Computed values

α-CuGaO2 / PET-OMAD-S (machine-learned potential) / mean lattice thermal conductivity at 300 K: 15.79 W/(m K) / lattice thermal conductivity across the c axis at 300 K: 12.15 W/(m K) / lattice thermal conductivity along the c axis at 300 K: 23.09 W/(m K) / mean lattice thermal conductivity at 300 K with a single isotope of each element: 16.03 W/(m K)
Al3AsSb2 (P3m1), +3% uniaxial strain along [0001] / PET-OMAD-S (machine-learned potential) / mean lattice thermal conductivity at 300 K: 26.71 W/(m K) / lattice thermal conductivity across the c axis at 300 K: 28.41 W/(m K) / lattice thermal conductivity along the c axis at 300 K: 23.32 W/(m K) / mean lattice thermal conductivity at 300 K with a single isotope of each element: 27.13 W/(m K)
cubic CdF2, -3% uniaxial strain along [001] / DFT-PBEsol (remark: doubtful) / mean lattice thermal conductivity at 300 K: 4.217 W/(m K) / lattice thermal conductivity across the c axis at 300 K: 4.185 W/(m K) / lattice thermal conductivity along the c axis at 300 K: 4.282 W/(m K) / mean lattice thermal conductivity at 300 K with a single isotope of each element: 4.229 W/(m K) [lab value: unstrained CdF2 (Fm-3m): thermal conductivity = 4.4 W/(m K) (300 K, steady-state longitudinal heat flow), thermal conductivity = 4.3 W/(m K) (300 K)]
MgBe2N2 (P-3m1), +1% uniaxial strain along [0001] / PET-MAD-S 1.6 (machine-learned potential) / mean lattice thermal conductivity at 300 K: 33.53 W/(m K) / lattice thermal conductivity across the c axis at 300 K: 38.69 W/(m K) / lattice thermal conductivity along the c axis at 300 K: 23.22 W/(m K) / mean lattice thermal conductivity at 300 K with a single isotope of each element: 35.16 W/(m K)
InGaN2 (P-4m2) / PET-MAD-S 1.6 (machine-learned potential) / mean lattice thermal conductivity at 300 K: 70.56 W/(m K) / lattice thermal conductivity across the c axis at 300 K: 78.94 W/(m K) / lattice thermal conductivity along the c axis at 300 K: 53.78 W/(m K) / mean lattice thermal conductivity at 300 K with a single isotope of each element: 74.57 W/(m K)
Li2CaGeO4 (I-42m) / PET-OMAD-S (machine-learned potential) / mean lattice thermal conductivity at 300 K: 6.370 W/(m K) / lattice thermal conductivity across the c axis at 300 K: 7.361 W/(m K) / lattice thermal conductivity along the c axis at 300 K: 4.388 W/(m K) / mean lattice thermal conductivity at 300 K with a single isotope of each element: 6.473 W/(m K)
Ga2AlP3 (I-4m2) / PET-OMat-S (machine-learned potential) / mean lattice thermal conductivity at 300 K: 41.29 W/(m K) / lattice thermal conductivity across the c axis at 300 K: 45.60 W/(m K) / mean lattice thermal conductivity at 300 K with a single isotope of each element: 42.44 W/(m K)
rock-salt MgS, at 5 GPa / DFT-PBEsol / mean lattice thermal conductivity at 300 K: 30.10 W/(m K) / mean lattice thermal conductivity at 300 K with a single isotope of each element: 32.01 W/(m K)
OsSe2 (Pnnm) / PET-OMat-S+D3(BJ) (machine-learned potential) / mean lattice thermal conductivity at 300 K: 31.14 W/(m K) / mean lattice thermal conductivity at 300 K with a single isotope of each element: 33.60 W/(m K)
Ca2PI (R-3m), -1.6% biaxial strain in the (11-20) plane / PET-OMat-S+D3(BJ) (machine-learned potential) / mean lattice thermal conductivity at 300 K: 3.733 W/(m K) / lattice thermal conductivity across the c axis at 300 K: 4.235 W/(m K) / lattice thermal conductivity along the c axis at 300 K: 2.730 W/(m K) / mean lattice thermal conductivity at 300 K with a single isotope of each element: 3.751 W/(m K)
6H-SiC (P63mc), started as P63mc / PET-MAD-S 1.6+D3(BJ) (machine-learned potential) / mean lattice thermal conductivity at 300 K: 379.3 W/(m K) / lattice thermal conductivity across the c axis at 300 K: 412.7 W/(m K) / lattice thermal conductivity along the c axis at 300 K: 312.5 W/(m K) / mean lattice thermal conductivity at 300 K with a single isotope of each element: 420.9 W/(m K) [lab value: thermal conductivity = 4.9 W/(cm K) (6H, 300 K), thermal conductivity = 4.9 W/(cm K) (6H, single crystal, in the basal plane, 300 K, n-type, N impurity 1e17 per cm3, longitudinal heat flow), thermal conductivity = 273 W/(m K) (6H, single crystal, along c, 300 K, semi-insulating)]
ordered In0.5Al0.5N (P3m1) / PET-MAD-S 1.6 (machine-learned potential) / mean lattice thermal conductivity at 300 K: 63.42 W/(m K) / lattice thermal conductivity across the c axis at 300 K: 77.24 W/(m K) / lattice thermal conductivity along the c axis at 300 K: 35.77 W/(m K) / mean lattice thermal conductivity at 300 K with a single isotope of each element: 63.81 W/(m K)